Formula & Symmetry & System & experiment & Functional & Remark & Result \\
\hline
GeBi2Te4 & - & sheet, -0.8% uniaxial strain in its plane, at right angles to a shortest lattice vector & - & PW91 & - & electron band mass 0.11 m_0 \\
BiRuTi$_{2}$O$_{6}$ & R3, No. 146 & - & - & DFT-PBEsol & - & formation energy from the elements -2.00 eV per atom \\
alpha-quartz SiO2 & P3221 & -1% biaxial strain in the (0001) plane & unstrained SiO2 (α-quartz, P3121): a = 4.91, c = 5.41 Å; unstrained SiO2 (β-quartz (low-temperature, trigonal), P3121): density = 2.65 g/cm³ (298 K) & DFT-PBEsol & - & lattice constant a 4.898 angstrom; lattice parameter c 5.452 angstrom; calculated density 2.643 g/cm3; average nearest-neighbor distance 1.620 angstrom; min. Si–1NN distance 1.620 angstrom; longest Si bond length in the first coordination shell 1.624 angstrom \\
WMoS4 & - & sheet, on the lattice of WMoSe4 & - & DFT-PBEsol & - & lowest q = 0 optical phonon frequency ν$_{opt}$ (minus sign if imaginary) 133.0 cm⁻¹ \\
SnYSbTe$_{4}$ & - & two-dimensional (2D) nanosheet, lattice fixed to that of SnBiSbTe$_{4}$ & - & DFT-PBEsol & - & orientationally averaged effective hole mass (harmonic average) 0.215 m_0 \\
Pt3Ni4Ge3Si & P3m1 & - & - & MACE-MPA-0 (machine-learned potential) & - & V/N 14.5 Å³/atom \\
face-centered cubic silver & - & - & volume = 16.87 Å³/atom (diffraction) & DFT-PBE & - & V/N 17.8 Å³/atom \\
CdMnTe$_{2}$ & Cm, No. 8 & uniaxially strained by +3.6% along [010] & - & DFT-PBEsol & - & V/N 31.9 Å³/atom \\
cubic perovskite calcium titanate & - & - & CaTiO3 (Pnma): Debye temperature = 750 K (calorimetric, from low-temperature heat capacity); CaTiO3 (orthorhombic, Pnma): longitudinal speed of sound = 8.84 km/s (polycrystal); CaTiO3 (perovskite, Pnma): Poisson's ratio = 0.25, transverse speed of sound = 5.07 km/s (isotropic aggregate value) & DFT-PBEsol & - & VRH Poisson's ratio 0.255; longitudinal sound velocity v$_{l}$ (polycrystalline) 9.210 km/s; transverse elastic wave velocity in the polycrystal 5.281 km/s; θ$_{D}$^el 776.8 K \\
tetragonal scheelite bismuth vanadate & I4$_{1}$/a, No. 88 & uniaxially strained by +1.5% along [110] & - & DFT-PBEsol & - & elastic strain energy 1.230 meV atom⁻¹; σ (uniaxial, tension positive) 2.219 GPa \\
GeSO$_{3}$ & P2$_{1}$/m, No. 11 & - & - & DFT-PBEsol & without LO-TO splitting & highest phonon wavenumber at q = 0 (without LO–TO splitting) 907 cm⁻¹ \\
ordered Ge$_{0.25}$Si$_{0.75}$O$_{2}$ & P3, No. 143 & biaxial ε$_{∥}$ = -1.5%, (0001) plane & - & DFT-PBEsol & - & electron band mass 1.38 m_0 \\
Y$_{2}$ScAlN$_{4}$ & P2/m, No. 10 & external pressure of 6 GPa & - & DFT-PBEsol & - & V/N 11.7 Å³/atom \\
CuPtSb & F$\bar{4}$3m, No. 216 & - & - & DFT (LDA) & - & lowest q = 0 optical phonon frequency ν$_{opt}$ (minus sign if imaginary) 142.0 cm⁻¹ \\
BaPtBi & P2$_{1}$3, No. 198 & - & - & DFT-PBEsol & - & calculated density 9.523 g/cm3; average nearest-neighbor distance 2.885 angstrom; lattice constant a 7.228 angstrom; average nearest-neighbor distance at the 3-coordinate Bi site 2.696 angstrom \\
Hf4C3N & Pm-3m & +2.4% biaxial strain in the (001) plane & - & CHGNet 0.3.0 (machine-learned potential) & - & elastic strain energy 16.89 meV atom⁻¹; average in-plane stress (tensile positive) 8.223 GPa \\
AuCuV$_{2}$S$_{4}$ & P$\bar{6}$m2, No. 187 & - & - & PET-OMat-S (machine-learned potential) & - & elastic stiffness constant C$_{44}$ 22.11 GPa \\
PrCuO$_{2}$ & R$\bar{3}$m, No. 166 & uniaxially strained by -1% along [1$\bar{1}$00] & unstrained PrCuO2 (R-3m): volume = 17.34 Å³/atom (diffraction) & PET-OMat-S (machine-learned potential) & - & V/N 17.8 Å³/atom \\
VWS2Se2 & P3m1 & - & - & DFT (LDA) & - & electronic density of states near the Fermi level (within about 0.2 eV) 0.532 states/eV per atom; near-E$_{F}$ spin polarization -4.34 %; largest single-site spin moment (m$_{max}$) 0.116 Bohr magnetons \\
NbNO & I41md & at 4 GPa & NbNO (P21/c): optical gap = 2.1 eV (at an unstated temperature, on a film) & GW (G₀W₀@PBEsol) & - & calculated electronic band gap 1.86 eV \\
ScLuO$_{3}$ & P3m1, No. 156 & - & - & DFT-PBEsol & - & V/N 11.5 Å³/atom \\
AuCuPb4Sn4 & C2 & -1% biaxial strain in the (001) plane & - & DFT-PBE & - & longest Sn bond length in the first coordination shell 3.472 angstrom; ε$_{zz}$ (z normal to the (001) plane) 0.951 % \\
InSbSeTe$_{2}$ & R3m, No. 160 & biaxial ε$_{∥}$ = -4.5%, (0001) plane & - & PET-MAD-S 1.6+D3(BJ) (machine-learned potential) & - & V/N 28.3 Å³/atom \\
Ga$_{2}$CS & P3m1, No. 156 & biaxial ε$_{∥}$ = +1.2%, (10$\bar{1}$0) plane & - & DFT-PBEsol & - & elastic strain energy 2.479 meV atom⁻¹; average in-plane stress (tensile positive) 2.238 GPa \\